First-principles data

Formula, Space group, Case, Method, Result, experimental value
ThHf3Zr4TeS23, Pm, carriers: holes, "HSE06 with spin-orbit coupling where it matters, averaged at 300 K, over all directions", mean hole mass in HSE06 0.54 mₑ, -
CaC₆ (calcium carbide), No. 191, -, DFT-r2SCAN, resistivity at 300 K of a square wire 8 nm wide in r2SCAN 25.5 μΩ cm, -
Ti-Au-Tl compound TiAuTl, No. 216, -, DFT-r2SCAN, volume 21.4 Å³/atom, -
CoSnTa₂O₈ (cobalt tin tantalum oxide), No. 65, -, r²SCAN+U, formation energy -2.57 eV/atom, -
LiHoMgWN₄, No. 14, -, a symmetry test for piezoelectricity, "largest coupling of a longitudinal thickness vibration 0.0 %; largest longitudinal piezoelectric strain coefficient 0.0 pC/N; size of the longitudinal piezoelectric coefficient d along c 0.0 pC/N; largest longitudinal piezoelectric stress coefficient 0.00 C/m²; largest transverse coefficient e31,f of a clamped film 0.00 C/m²; largest longitudinal piezoelectric voltage coefficient 0.0 mV m/N", -
Co5Ga8, P4/mmm, -, DFT-r2SCAN, volume 13.8 Å³/atom, -
Ba₄Tc₆O₁₉ (barium technetium oxide), No. 197, -, DFT-HSE06, calculated band gap 0.09 eV, -
TaW₂O₇F₂, No. 5, -, DFT-r2SCAN, volume 14.3 Å³/atom, -
MgZnSe₂ (magnesium zinc selenide), No. 122, temperature: 300, "Boltzmann equation in PET-MAD, on a structure that the potential relaxed and DFT didn't", "mean lattice thermal conductivity at 300 K by the Boltzmann equation in a learned potential 15.51 W/(m K); lattice thermal conductivity in its best direction at 300 K by the Boltzmann equation in a learned potential 15.63 W/(m K); lattice thermal conductivity in its worst direction at 300 K by the Boltzmann equation in a learned potential 15.26 W/(m K); ratio of the best direction's lattice thermal conductivity to the worst's at 300 K by the Boltzmann equation in a learned potential 1.02; mean lattice thermal conductivity with one isotope of each element at 300 K by the Boltzmann equation in a learned potential 16.31 W/(m K); mean width of the phonons, as a share of their frequency, at 300 K by the Boltzmann equation in a learned potential 0.77 %", -
ReN₃ (rhenium nitride), No. 59, -, DFT-r2SCAN, volume 10.7 Å³/atom, -
MgCoGa2, I4/mmm, -, r²SCAN+rVV10, density 6.68 g/cm³; energy above competing phases 171 meV/atom; cohesive energy 3.27 eV/atom; states at Fermi level 0.28 per eV per atom, -
monoclinic Cu2GeS3, Cc, -, DFT-HSE06, calculated band gap 1.20 eV, band gap = 1.59 eV (exciton photoluminescence)